Calculated properties

Within PBEsol, Mo5 Pt2 Ta1 (P-4m2) (remark: without LO-TO splitting) is found to have a highest zone-center phonon frequency of 292 cm-1.
Within PBE, ordered Sc0.5Ga0.5N (R-3m) (+2% biaxial strain in the (0001) plane) is found to have a calculated smallest direct gap of 2.287 eV.
LaAlGe (P4/nmm) was studied in PET-OMat-S (machine-learned potential), where its formation energy equals -0.5 eV/atom.
Within r²SCAN, Al2 Mo1 (P4/mmm) is found to have a density of states within about 0.2 eV of the Fermi level of 0.459 states/eV per atom, a mean Fermi velocity of 4.428 10⁵ m/s, a Drude plasma energy (mean over directions) of 3.930 eV, a Drude plasma energy (in the basal plane) of 4.063 eV, a Drude plasma energy (along c) of 3.651 eV and a resistivity times mean free path, ρλ (mean over directions) of 15.76 10⁻¹⁶ Ω m².
MgAgAs-type LuNiSb was studied in PBEsol, where its volume equals 20 Å³/atom. In experiments on it, the volume is 20.04 Å³/atom (diffraction).
Within PBEsol, ordered Mg0.5Zn0.5O (P3m1) (+2% biaxial strain in the (0001) plane) is found to have a lattice constant a of 3.331 Å, a lattice constant c of 4.984 Å, a density of 4.220 g/cm³, a mean distance to the nearest neighbour of 1.985 Å, a shortest distance from Zn to its first shell of neighbours of 1.990 Å and a longest distance from Zn to its first shell of neighbours of 1.992 Å.
ordered CdS0.5Te0.5 (P-4m2) was studied in PBE, where its hole mass (harmonic mean over directions) equals 0.179 m_e.
ordered Cd0.5Zn0.5S (P-4m2) was studied in GLLB-SC, where its hole mass (harmonic mean over directions) equals 0.402 m_e.
Within LDA, gamma-CuTi-type ZrAg is found to have a volume of 19 Å³/atom. As measured, it has a volume of 19.85 Å³/atom (diffraction).
GeSi3 (P3m1) was studied in PBEsol (remark: doubtful: the gap is so narrow that the bands may be inverted), where its hole mass (harmonic mean over directions) equals 0.201 m_e.
zinc-blende hafnium monocarbide was studied in r²SCAN, where its mean electron effective mass equals 0.48 m_e.
Within PBEsol, Cd2 Hg1 S3 (P3m1) is found to have an elastic Debye temperature of 197.5 K.
F6 K2 Na1 Rh1 (Fm-3m) was studied in PBEsol, where its volume equals 15 Å³/atom. In the lab, it shows a volume of 14.62 Å³/atom (diffraction).
Within r²SCAN, molybdenum (Mo) (Im-3m) is found to have a density of states within about 0.2 eV of the Fermi level of 0.562 states/eV per atom, a mean Fermi velocity of 8.406 10⁵ m/s, a Drude plasma energy (mean over directions) of 8.678 eV and a resistivity times mean free path, ρλ (mean over directions) of 6.241 10⁻¹⁶ Ω m². In experiments on it, the plasma energy is 7.46 eV (by Drude fit to optical constants). In experiments on Mo (Im-3m), the product of resistivity and mean free path is 6.2 10⁻¹⁶ Ω m² (film, 295 K, by Fuchs' model, Fuchs-Sondheimer fit of resistivity against thickness).
B1 zinc(II) oxide (at 3 GPa) was studied in LDA, where its hole mass (harmonic mean over directions) equals 0.730 m_e. Measurements on ZnO (P63mc) at ambient pressure find a hole mass of 0.59 m_e (overall value).
Within SevenNet-l3i5 (machine-learned potential), NaTaP2 (R-3m) is found to have a volume of 19 Å³/atom.
Mo2 Ti1 (I4/mmm) was studied in PBEsol, where its density of states within about 0.2 eV of the Fermi level equals 0.759 states/eV per atom, its mean Fermi velocity equals 5.010 10⁵ m/s, its shear modulus (Hill average) equals 94.25 GPa, its Young's modulus (Hill average) equals 246.0 GPa, its elastic constant C11 equals 412.8 GPa and its elastic constant C12 equals 106.8 GPa.
Within PET-OMAD-S (machine-learned potential), zircon-type ScAsO4 (I41/amd) (remark: without LO-TO splitting) is found to have a highest zone-center phonon frequency of 877 cm-1.
Mo1 N2 Zr1 (P4/nmm) was studied in PBEsol, where its lowest optical phonon at the zone centre (negative if imaginary) equals -177.9 cm⁻¹.
Within PBEsol, Ag1 Ir1 Mo1 Ru1 (P3m1) is found to have a lowest optical phonon at the zone centre (negative if imaginary) of 66.85 cm⁻¹, a resistivity from phonons at 300 K (in the basal plane) of 12.19 μΩ cm, a resistivity from phonons at 300 K (along c) of 27.37 μΩ cm, an electron-phonon coupling constant λ of 0.496 and an electrons' mean free path at 300 K of 5.897 nm.
Within PBEsol, D022 vanadium trialuminide (I4/mmm) (at 3 GPa) (remark: doubtful) is found to have a density of states within about 0.2 eV of the Fermi level of 0.197 states/eV per atom.
Al3 P1 Sb2 (I-4m2) was studied in revPBE+D3(BJ), where its hole mass (harmonic mean over directions) equals 0.217 m_e.
WMoC (I-4m2) was studied in PBEsol, where its density of states within about 0.2 eV of the Fermi level equals 0.411 states/eV per atom, its shear modulus (Hill average) equals 192.0 GPa, its Young's modulus (Hill average) equals 479.6 GPa, its elastic constant C11 equals 715.0 GPa, its elastic constant C12 equals 112.3 GPa and its elastic constant C13 equals 173.9 GPa.
Within PET-OMAD-S (machine-learned potential), 3R-CuRhO2 is found to have a volume of 12 Å³/atom. In experiments on it, the volume is 11.71 Å³/atom (diffraction).